Computed values

r2SCAN+D3(BJ) predicts that neutral antisite Se on the Sn sublattice in hafnium tin selenide HfSn2Se6 (P-3m1, no. 164) (36 atoms/cell) has a theoretical largest gap near EF of 0.786 eV and a theoretical energy of the lowest unoccupied state relative to the highest occupied state of 0.786 eV.

r²SCAN predicts that Ba at the Sr position in strontium ruthenium aluminum oxide Sr2RuAlO6 (Fm-3m, no. 225) (sublattice concentration 1/8) (remark: not the ground state) has a theoretical largest gap near EF of 0.535 eV and a theoretical energy of the lowest unoccupied state relative to the highest occupied state of 0.535 eV.

B1WC predicts that a neutral N vacancy (2-fold site) in BaN3Cl (P21/m) (30-atom cell) has a theoretical largest gap near EF of 3.709 eV, a theoretical energy of the lowest unoccupied state relative to the highest occupied state of 1.669 eV and a total magnetization of the cell of 1 μB.

SCAN gives Se substituting for Cl (next to 5 Ag and 1 Na) in NaAg2Cl3 (I4/mmm) (1 in 15) a theoretical largest gap near EF of 1.604 eV and a theoretical energy of the lowest unoccupied state relative to the highest occupied state of 0.000 eV.

HSE predicts that Mg2Zn5STe6 (R3m, no. 160) has a theoretical largest gap near EF of 1.442 eV and a theoretical energy of the lowest unoccupied state relative to the highest occupied state of 1.442 eV.

HSE predicts that rubidium calcium hydride (Pm-3m, no. 221) has a theoretical largest gap near EF of 4.459 eV and a theoretical energy of the lowest unoccupied state relative to the highest occupied state of 4.459 eV.

GGA-PBEsol gives a neutral Se vacancy (site 1 of 3) in Cd2Hg2Se3Te (P1) (32-atom cell) a theoretical largest gap near EF of 0.266 eV and a theoretical energy of the lowest unoccupied state relative to the highest occupied state of 0.266 eV.

HSE gives a neutral Si-site vacancy (site 2 of 7) in TiSi7C8 (Cm, no. 8) (32 atoms/cell) (remark: doubtful: the cell, or its vacuum, may be too small for this result) a theoretical largest gap near EF of 1.966 eV and a theoretical energy of the lowest unoccupied state relative to the highest occupied state of 1.966 eV.

HSE gives neutral antisite Ca on the Pt sublattice in calcium nickel platinum oxide CaNiPt3O8 (R-3m, no. 166) (26 atoms/cell) a theoretical largest gap near EF of 0.961 eV, a theoretical energy of the lowest unoccupied state relative to the highest occupied state of 0.415 eV, a total magnetization of the cell of 4 μB and a max. atomic spin moment ms of 1.764 μB.

AM05 gives Bi6O8S (R-3, no. 148) a theoretical largest gap near EF of 1.928 eV and a theoretical energy of the lowest unoccupied state relative to the highest occupied state of 1.928 eV.

r2SCAN0 predicts that a neutral Sn-site vacancy (site 1 of 2) in titanium tin sulfide TiSnS4 (P3m1, no. 156) (36 atoms/cell) (remark: doubtful: a hybrid seldom loses a moment, so this one has probably kept a false state from its start) has a theoretical largest gap near EF of 0.219 eV, a theoretical energy of the lowest unoccupied state relative to the highest occupied state of 0.000 eV, a total magnetization of the cell of 0.000 μB and a max. atomic spin moment ms of 0.000 μB.

AM05 gives Bi at the Sn position in lead tin oxide Pb3SnO6 (R-3, no. 148) (sublattice concentration 1/4) a theoretical largest gap near EF of 0.503 eV and a theoretical energy of the lowest unoccupied state relative to the highest occupied state of 0.000 eV.

When undoped BeSe (F-43m) is measured, the band gap is 4.0 eV. HSE gives Cr substituting for Be in zinc-blende BeSe (F-43m) (1 in 27) (remark: doubtful: differences from other cells or methods may come from unequal k-meshes, smearings or other settings) a theoretical largest gap near EF of 1.110 eV and a theoretical energy of the lowest unoccupied state relative to the highest occupied state of 1.089 eV.

HSE predicts that a neutral Al-site vacancy (site 3 of 3) in scandium indium aluminum nitride Sc3InAl3N7 (Cm, no. 8) (42 atoms/cell) (remark: doubtful: the moment doesn't fit the electron count, so bands are partly filled on this k-mesh) has a theoretical largest gap near EF of 2.149 eV, a theoretical energy of the lowest unoccupied state relative to the highest occupied state of 0.000 eV, a total magnetization of the cell of 2.75 μB and a max. atomic spin moment ms of 0.458 μB.

r²SCAN predicts that Bi at the Ti position in magnesium orthotitanate (P4_122, no. 91) (sublattice concentration 1/4) (remark: doubtful: the moment doesn't fit the electron count, so bands are partly filled on this k-mesh) has a theoretical largest gap near EF of 1.572 eV and a theoretical energy of the lowest unoccupied state relative to the highest occupied state of 0.000 eV.

In experiments on Cu2ZnGeS4 (I-4), the band gap is 2.11 eV (10 K, optical transmission). B1WC gives kesterite CZGS (I-4, no. 82) a theoretical largest gap near EF of 1.824 eV and a theoretical energy of the lowest unoccupied state relative to the highest occupied state of 1.824 eV.

r2SCAN0 gives Be12Cd4Zn8Te23Br (P3m1, no. 156) (remark: doubtful) a theoretical largest gap near EF of 1.582 eV and a max. atomic spin moment ms of 0.026 μB.

vdW-DF3-opt1 gives Si2CN4 (Aea2, no. 41) a theoretical largest gap near EF of 4.391 eV and a theoretical energy of the lowest unoccupied state relative to the highest occupied state of 4.391 eV.

In experiments on undoped BaMoO4 (scheelite, I41/a), the optical gap is 4.3 eV (powder, solid-state synthesis at 900 C, crystallite size 154 nm, UV-Vis absorption). DFT-LDA predicts that Ge at the O position in tetragonal barium molybdate (sublattice concentration 1/16) has a theoretical largest gap near EF of 1.726 eV and a theoretical energy of the lowest unoccupied state relative to the highest occupied state of 0.784 eV.

r²SCAN predicts that a neutral Cd vacancy (site 2 of 4) in MgCd4SeTe4 (Cm) (30-atom cell) has a theoretical largest gap near EF of 1.594 eV and a theoretical energy of the lowest unoccupied state relative to the highest occupied state of 0.000 eV.

HISS predicts that a neutral O-site vacancy in strontium gadolinium oxide SrGd2O4 (Fd-3m, no. 227) (28 atoms/cell) has a theoretical largest gap near EF of 3.704 eV, a theoretical energy of the lowest unoccupied state relative to the highest occupied state of 1.530 eV, a total magnetization of the cell of 56 μB and a max. atomic spin moment ms of 6.931 μB.

Measurements on InGa4N5 (alloy, P63mc) find a band gap of 2.66 eV (film, 45 nm, band-edge photoluminescence peak). RS-DDH predicts that a neutral Ga-site vacancy (site 2 of 2) in indium gallium nitride InGa4N5 (Imm2, no. 44) (30 atoms/cell) (remark: doubtful) has a theoretical largest gap near EF of 0.953 eV.

In experiments on undoped ZnO (hexagonal (C6v)), the band gap is 3.44 eV (single crystal, direct). HSE predicts that N at the O position in sodalite-type zinc(II) oxide (sublattice concentration 1/12) (remark: doubtful) has a theoretical largest gap near EF of 1.526 eV.

In the lab, CuNb2O6 (phase not stated) shows a band gap of 1.9 eV (powder, p-type, solution combustion synthesis, calcined at 600 C). HSE gives Au substituting for Cu in CuNb2O6 (P-1) (1 in 4) (remark: not the ground state; doubtful) a theoretical largest gap near EF of 2.001 eV.